DFT results

- TaNi2 in I4/mmm, under biaxial strain of +2.25% in the (100) plane, other dimensions fixed: EAM (force field) lowest Γ-point phonon frequency excluding acoustic modes (imaginary reported as negative) 160.9 cm⁻¹
- tetragonal BaTiO3 in P4mm, at 7.5 GPa: rigid-ion Morse (force field) (remark: doubtful) atomic volume 12.3 Å³/atom; vs experiment: BaTiO3 (P4mm) at ambient pressure: volume = 12.86 Å³/atom (diffraction)